Calculated properties

Rh6PbAs4 in P-6m2, (10-10) surface by learned potential, on a structure that it relaxed and DFT didn't => adsorption energy of N by a learned potential, which relaxed the structure 2.03 eV, adsorption energy of O by a learned potential, which relaxed the structure 1.15 eV, adsorption energy of N less that of O by a learned potential, which relaxed the structure 0.89 eV
D023 Al₃Zr by r2SCAN => energy of formation -0.5 eV per atom [experimental value: formation enthalpy = -206.4 kJ/mol (D023 tetragonal (tI16), 298 K, solution calorimetry in liquid Al)]